Computed values

Crystal; Space group; Method; Remark; ΔEf [eV/atom]; measured
shandite-type Ni3Sn2S2; R-3m; DFT-PBEsol; -; -0.5; -
rhombohedral ScGaAl₂N₄; R3m; PET-OMat-S (machine-learned potential); -; -1.1; -
trigonal NbSiC₂; P3m1; DFT-PBEsol; -; 0.1; -
hexagonal SnCu₂Sb; P6̄m2; DFT-PBE; -; 0.0; -
cubic TiTaNb₂; Fm3̄m; DFT-PBE; doubtful: it includes the strain energy of another functional's geometry; 0.0; -
B1 LaS; -; DFT (r2SCAN); -; -2.5; formation enthalpy -456 kJ/mol (298 K)
hexagonal HfWTiC; P6̄m2; DFT-PBEsol; -; -0.2; -
CaSn; Cmcm; TPSS; doubtful: it includes the strain energy of another functional's geometry; -0.7; formation enthalpy -0.824 eV/atom (298 K)
trigonal Ag₂Ga₃; P3̄m1; PET-OMat-S (machine-learned potential); -; 0.0; -
orthorhombic YSc₂InN₄; Cmmm; PET-OMAD-S+D3(BJ) (machine-learned potential); -; -1.5; -
tetragonal Nb₄CN₃; P4/mmm; WC; -; -1.1; -
CsCl-type TiRu; -; optB88-vdW; -; -0.8; formation enthalpy -154 kJ/mol (by calorimetry)
tetragonal NbAlC; P4/nmm; PET-MAD-S 1.6 (machine-learned potential); -; -0.4; -
cubic LiPb₂Sn; Fm3̄m; DFT (LDA); doubtful: it includes the strain energy of another functional's geometry; -0.1; -
TiNbTaAl5; P4/mmm; DFT-PBEsol; -; -0.3; -
B1 NbC; -; RPBE; -; -0.6; formation enthalpy -33.6 kcal/mol (NaCl type, 298 K)
trigonal InAlPSb; P3m1; DFT-PBEsol; -; -0.2; -
3C-SiC; F-43m; DFT-PBEsol; -; -0.3; formation enthalpy -65.3 kJ/mol (β, cubic, 298 K)
trigonal BaAlGeH; P3m1; MS2; -; -0.6; -
trigonal TaMo₂CN₂; P3m1; PET-MAD-S 1.6 (machine-learned potential); -; -0.6; -
rhombohedral ordered Sc₀.₅Al₀.₅N; R3m; DFT (LDA); doubtful: it includes the strain energy of another functional's geometry; -1.8; -
ZrTi2C3; P-3m1; SevenNet-0 (machine-learned potential); -; -0.8; -
trigonal AuAg₂Cd; P3̄m1; PBEsol+D3(BJ); -; 0.0; -
tetragonal ScYAl₂N₄; P4mm; MS2; -; -1.4; -